Calculated properties

Calculations on Ag2CaO4 [I41/a, #88] with r²SCAN yield a bulk modulus of 111 GPa. Calculations on Hf8PdGe4Te8 [R3m, #160] with r²SCAN yield an energy of formation of -0.81 eV/atom. With r²SCAN, we obtain for Al2In3Be2Si2N9 [Pna21, #33] a calculated band gap of 2.97 eV. Calculations on Mo5As4 [I4/m] with r²SCAN yield a shear modulus of 91 GPa and a Young's modulus of 230 GPa. With r²SCAN, we obtain for Al13LiNa2Te20 [P1, #1] a volume of 32.4 Å³/atom. With r²SCAN, we obtain for TaZr3C4 [C2/m, #12] a net moment of 0.00 μB/atom. Calculations on 3R-WS2 [R3m] with HSE06 yield a calculated least direct gap of 2.36 eV. Experiment gives it a smallest direct gap of 2.06 eV (3R, 77 K, A exciton transition energy, exciton binding not added). With r²SCAN, we obtain for Ti3Mg13O14 [Pm-3m, #221] an electronic permittivity by r2SCAN of 5.25. With r²SCAN, we obtain for AuW2 [Cmme, #67] an energy of formation of 0.18 eV/atom. Calculations on Na2O2 [P-62m, #189] with r²SCAN yield a density of 2.67 g/cm³, an energy above competing phases of -72 meV/atom and a cohesive energy of 3.16 eV/atom. Experimentally, Na2O2 (P-62m) has a density of 2.6 g/cm³ (hexagonal). With r²SCAN, we obtain for TiV3Ni12 [P4/mmm] a volume of 11.0 Å³/atom. Calculations on InZn2AsTe2 [Pmn21, #31] with r²SCAN yield an electronic permittivity by r2SCAN of 9.15. Calculations on TaSr2Rb3O6 [C2/m, #12] with r²SCAN yield an electronic permittivity by r2SCAN of 3.40. With r²SCAN, we obtain for Ta3Ti10Sc3Zn8O40 [Pm, #6] a bulk modulus of 180 GPa. Calculations on ZnNi4Y [P6222, #180] with r²SCAN yield a density of 7.86 g/cm³, an energy above competing phases of -6 meV/atom, a cohesive energy of 4.39 eV/atom and a states at Fermi level of 0.64 per eV per atom. With r²SCAN, we obtain for Al14Pd32Ta3TiZr8 [Cmm2, #35] a net moment of 0.00 μB/atom. Calculations on Ti5AlSn3 [P63/mcm] with r²SCAN yield a net moment of 0.00 μB/atom. Calculations on AsO2 [Pnma, #62] with r2SCAN+rVV10 yield a volume of 13.4 Å³/atom. When it is measured, the volume is 13.63 Å³/atom (diffraction). With r²SCAN, we obtain for the (111) surface of K3NbO3(O2) [Pnma] a surface energy of 0.30 J/m2. With RPBE against the same structure relaxed again, we obtain for RhTe2 [Pa-3] (compare: structure) an energy in RPBE above the lower structure in its try's report of 36 meV per atom. Calculations on the (010) surface plane of TaZnLaSrO6 [Pc, #7] with r²SCAN yield an ionization energy of 6.46 eV. Calculations on the (010) surface plane of InNi4Nd4 [Immm, #71] with r²SCAN yield an adsorption energy of whole N2 in r2SCAN of -1.37 eV. Calculations on Zr2LaSi [P42/n, #86] with r²SCAN yield a shear modulus of 34 GPa and a Young's modulus of 89 GPa. With r²SCAN, we obtain for Ag2Nb7O19 [C2] a volume of 12.2 Å³/atom. With DD-r2SCANH, we obtain for Li4Ca3Si2N6 [C2/m] an excess of the least direct gap over the band gap by DD-r2SCANH of 0.23 eV. Calculations on the (100) surface plane of RhAg7P8N16 [P2, #3] with r²SCAN (remark: may be polar) yield a surface energy of 1.48 J/m2. Calculations on HgCs2Cl4 [Pnma, #62] with HSE06 yield a calculated band gap of 4.23 eV. Calculations on PaTcTe6SO16(SO4)3 [P1] with r2SCAN+rVV10 yield a shear modulus of 21 GPa and a Young's modulus of 52 GPa. Calculations on TeSe2 [P-3m1, #164] with r2SCAN+D4 yield an energy of formation of 0.01 eV/atom. With r²SCAN, we obtain for Hf2CuZnGe2 [Pmc21] a shear modulus of 73 GPa and a Young's modulus of 187 GPa. Calculations on the (10-10) surface plane of IrSb [P63/mmc, #194] (slab: large) with RPBE yield an adsorption energy of H by RPBE of -0.39 eV, an adsorption energy of OOH by RPBE of 3.92 eV and an adsorption energy of H less that of OOH by RPBE of -4.31 eV. With HSE06, we obtain for Al4In4NiZnF30 [P-1, #2] a calculated band gap of 3.53 eV.